DFT results

## PbSi5Ge6 (space group P3m1), under 1 GPa
BEEF-vdW results
average volume per atom: 23.4 A^3/atom

## La2CuAu3Sn4 (space group P-4m2), +1.6% (110) biaxial strain
MACE-MPA-0 (machine-learned potential) results
average volume per atom: 24.7 A^3/atom

## Mn3Ge (space group P6_3/mmc), under 4 GPa
PBEsol results
average volume per atom: 11.3 A^3/atom

## C9H11NO3 (space group P1), under 2 GPa
LDA results
average volume per atom: 7.6 A^3/atom
experimental value: C9H11NO3 (P1) at ambient pressure: volume = 9.32 Å³/atom (173 K, diffraction)

## CdSbSe2Cl (space group C2/m)
r2SCAN results
average volume per atom: 27.1 A^3/atom

## PtCuPTe2 (space group Cmc2_1)
r2SCAN results
average volume per atom: 21.6 A^3/atom

## Au4Cu (space group I4/mmm)
r2SCAN results
average volume per atom: 16.4 A^3/atom

## Ru3CoAgAl4 (space group Fmm2)
SevenNet-l3i5 (machine-learned potential) results
average volume per atom: 14.2 A^3/atom

## Sb5GaP5As (space group Pmm2)
PBEsol results
average volume per atom: 26.0 A^3/atom

## CdHfN2 (space group I4_1/amd)
r2SCAN results
average volume per atom: 12.7 A^3/atom

## PtCuGaMg (space group F-43m)
MACE-MPA-0 (machine-learned potential) results
average volume per atom: 14.8 A^3/atom

## Fe4CoSi2 (space group R-3m)
PBEsol results
average volume per atom: 10.6 A^3/atom